Computed values

At the r²SCAN level, ordered Ga0.25Al0.75N (Amm2, No. 38) ((001) plane strained biaxially by -0.5%) shows a unit-cell parameter a of 3.098 Å, a b lattice parameter of 6.196 Å, a unit cell dimension c of 8.844 Å, a mass density of 4.044 g/cm^3, a mean nearest-neighbor separation of 1.891 Å and a shortest Ga–neighbor distance in the first coordination shell of 1.934 Å. At the r²SCAN+D3(BJ) level, P (Amm2) (+2% biaxial strain in the (001) plane) shows a unit-cell parameter a of 3.306 Å, a b lattice parameter of 10.14 Å, a unit cell dimension c of 7.761 Å, a mass density of 2.373 g/cm^3, a mean nearest-neighbor separation of 2.185 Å and a shortest P–neighbor distance in the first coordination shell of 2.149 Å. In the lab, unstrained P (white (cubic), I-43m) shows a density of 1.82 g/cm³. According to r²SCAN, In3AlAs2Sb2 (Pmm2, No. 25) (under uniaxial strain of +1% in the [010] direction) has a unit-cell parameter a of 4.395 Å, a b lattice parameter of 4.462 Å, a unit cell dimension c of 12.37 Å, a mass density of 5.235 g/cm^3, a mean nearest-neighbor separation of 2.669 Å and a shortest Sb–neighbor distance in the first coordination shell of 2.677 Å. According to r²SCAN, CsKH2S2 (Pm, No. 6) ((100) plane strained biaxially by -1%) has a unit-cell parameter a of 4.602 Å, a b lattice parameter of 5.288 Å, a unit cell dimension c of 6.938 Å, a mass density of 2.398 g/cm^3, a mean nearest-neighbor separation of 1.909 Å and a shortest S–neighbor distance in the first coordination shell of 1.344 Å. According to r²SCAN, NiCu (R-3m, No. 166) has a unit-cell parameter a of 2.488 Å, a unit cell dimension c of 24.51 Å, a mass density of 9.272 g/cm^3 and a mean nearest-neighbor separation of 2.461 Å. At the r²SCAN level, BaCdPt2In (F222, No. 22) shows a unit-cell parameter a of 6.341 Å, a b lattice parameter of 6.342 Å, a unit cell dimension c of 11.94 Å, a mass density of 10.44 g/cm^3 and a mean nearest-neighbor separation of 2.869 Å. According to HSE, Ce2N2Se (P-3m1) has a unit-cell parameter a of 3.900 Å, a unit cell dimension c of 6.916 Å, a mass density of 7.058 g/cm^3 and a mean nearest-neighbor separation of 2.405 Å. Measurements on it find c = 7.048 Å (single crystal, single-crystal X-ray diffraction). According to r²SCAN, Ca2IrAgN (P4/mmm, No. 123) has a unit-cell parameter a of 5.054 Å, a unit cell dimension c of 3.766 Å, a mass density of 6.806 g/cm^3, a mean nearest-neighbor separation of 2.394 Å and an average bond length from Ir to its 2 closest atoms of 1.883 Å. At the r²SCAN level, In4NPAs2 (P3m1, No. 156) shows a unit-cell parameter a of 4.088 Å, a unit cell dimension c of 13.47 Å, a mass density of 5.574 g/cm^3, a mean nearest-neighbor separation of 2.438 Å, a shortest In–neighbor distance in the first coordination shell of 2.165 Å and a longest In bond length in the first coordination shell of 2.646 Å. According to HSE, Ba3SeTe2 (Immm, No. 71) has a unit-cell parameter a of 4.870 Å, a b lattice parameter of 6.930 Å, a unit cell dimension c of 14.67 Å, a mass density of 5.004 g/cm^3 and a mean nearest-neighbor separation of 3.410 Å. According to r²SCAN, Ge3Si2C (I-4m2, No. 119) (5 GPa) has a unit-cell parameter a of 3.640 Å, a unit cell dimension c of 15.60 Å, a mass density of 4.596 g/cm^3, a mean nearest-neighbor separation of 2.204 Å, a shortest Si–neighbor distance in the first coordination shell of 2.306 Å and a longest Si bond length in the first coordination shell of 2.315 Å. At the r²SCAN level, orthorhombic lanthanum tantalate shows a unit-cell parameter a of 3.952 Å, a b lattice parameter of 14.71 Å, a unit cell dimension c of 5.649 Å, a mass density of 7.763 g/cm^3 and a mean nearest-neighbor separation of 2.021 Å. Experiment gives it a = 3.948, b = 14.688, c = 5.679 Å (diffraction, on the paper's own axes).